| compound | symmetry | case | theory | remark | result | experimental value |
|---|---|---|---|---|---|---|
| RuFe | - | (110) film, about 8 Å thick, with Os for the outermost Ru | GGA-PBE | - | ⟨d<sub>NN</sub>⟩ 2.556 angstrom; z<sub>max</sub> − z<sub>min</sub> of the atomic positions 6.769 angstrom; nearest-neighbour distance from a substitution site to the rest of the slab 2.520 angstrom | - |
| Bi<sub>3</sub>SbAs<sub>2</sub>Se<sub>3</sub>Te<sub>6</sub> | - | two-dimensional (2D) nanosheet | r²SCAN | - | ⟨d<sub>NN</sub>⟩ 2.871 angstrom; z<sub>max</sub> − z<sub>min</sub> of the atomic positions 7.447 angstrom; unit cell dimension a 4.186 angstrom; length of lattice vector b 21.90 angstrom; Sb–neighbour distance averaged over the 3 closest atoms 3.003 angstrom; As–neighbour distance averaged over the 3 closest atoms 2.709 angstrom | - |
| AuCuSn2 | - | (10-10) film, about 7 Å thick, with Ge for the outermost Sn | GGA-PBEsol | - | ⟨d<sub>NN</sub>⟩ 2.562 angstrom; z<sub>max</sub> − z<sub>min</sub> of the atomic positions 4.914 angstrom; nearest-neighbour distance from a substitution site to the rest of the slab 2.507 angstrom | - |
| rhombohedral ordered SnSi<sub>1.5</sub>Ge<sub>1.5</sub>C (11-20) surface | R3m, rhombohedral | 7.4 Å thick layer | LDA | - | ⟨d<sub>NN</sub>⟩ 2.123 angstrom; slab thickness between the outermost nuclei 7.359 angstrom; shortest interatomic distance d<sub>min</sub> 1.769 angstrom | - |
| RbCl | Pm-3m | (110) surface, 8.2 Å film | GGA-PBEsol | - | ⟨d<sub>NN</sub>⟩ 3.337 angstrom; slab thickness between the outermost nuclei 5.460 angstrom; shortest interatomic distance d<sub>min</sub> 3.323 angstrom | - |
| tetragonal InBi (100) surface | P4/nmm, tetragonal | 9.8 Å thick layer | GGA-PBEsol | - | ⟨d<sub>NN</sub>⟩ 3.120 angstrom; slab thickness between the outermost nuclei 7.205 angstrom; shortest interatomic distance d<sub>min</sub> 3.116 angstrom | - |
| CoNi3B2 | Fmm2 | (110) surface, 3.6 Å film | GGA-PBE | - | ⟨d<sub>NN</sub>⟩ 1.944 angstrom; slab thickness between the outermost nuclei 2.604 angstrom; shortest interatomic distance d<sub>min</sub> 1.850 angstrom | - |
| NiAs-type MoN (10-10) surface | P6<sub>3</sub>/mmc, hexagonal | 5.0 Å thick layer | GGA-PBEsol | - | ⟨d<sub>NN</sub>⟩ 2.065 angstrom; slab thickness between the outermost nuclei 3.637 angstrom; shortest interatomic distance d<sub>min</sub> 2.065 angstrom | - |
| ferroelectric LiNbO<sub>3</sub> (11-20) surface | - | 7.8 Å thick layer | GGA-PBE | - | ⟨d<sub>NN</sub>⟩ 1.879 angstrom; slab thickness between the outermost nuclei 8.156 angstrom; shortest interatomic distance d<sub>min</sub> 1.770 angstrom | - |
| α-SrSi<sub>2</sub> (001) surface | - | 4.9 Å thick layer | r²SCAN | - | ⟨d<sub>NN</sub>⟩ 2.609 angstrom; slab thickness between the outermost nuclei 3.501 angstrom; shortest interatomic distance d<sub>min</sub> 2.322 angstrom | - |
| monoclinic Ag<sub>3</sub>Zn (010) surface | C2/m, monoclinic | 5.7 Å thick layer | LDA | - | ⟨d<sub>NN</sub>⟩ 2.605 angstrom; slab thickness between the outermost nuclei 4.174 angstrom; shortest interatomic distance d<sub>min</sub> 2.580 angstrom | - |
| arsenopyrite (FeAsS) | - | (010) surface plane, 14.0 Å thick layer | GGA-PBEsol | doubtful | ⟨d<sub>NN</sub>⟩ 2.196 angstrom; slab thickness between the outermost nuclei 12.72 angstrom; shortest interatomic distance d<sub>min</sub> 2.070 angstrom | - |
| alpha-Bi<sub>2</sub>Se<sub>3</sub> | - | two-dimensional (2D) nanosheet, 3 monolayers | r²SCAN+D3(BJ) | - | ⟨d<sub>NN</sub>⟩ 2.896 angstrom; z<sub>max</sub> − z<sub>min</sub> of the atomic positions 26.50 angstrom; mean layer spacing 9.757 angstrom | - |
| monoclinic Ba<sub>2</sub>BiTaO<sub>6</sub> (010) surface | - | 12.2 Å thick layer | GGA-PBE | - | ⟨d<sub>NN</sub>⟩ 2.140 angstrom; slab thickness between the outermost nuclei 11.43 angstrom; shortest interatomic distance d<sub>min</sub> 1.850 angstrom | - |
| monoclinic ZrO2 | P21/c | - | GGA-PBE | doubtful | ⟨d<sub>NN</sub>⟩ 2.095 angstrom; unit cell dimension a 5.192 angstrom; length of lattice vector b 5.245 angstrom; c lattice constant 5.380 angstrom | a = 5.147, b = 5.204, c = 5.313 Å (X-ray powder diffraction, on the paper's own axes) |
| scheelite-type PbWO4 | I41/a | (001) surface, 11.9 Å film | GGA-PBEsol | - | ⟨d<sub>NN</sub>⟩ 1.910 angstrom; slab thickness between the outermost nuclei 10.66 angstrom; shortest interatomic distance d<sub>min</sub> 1.751 angstrom | - |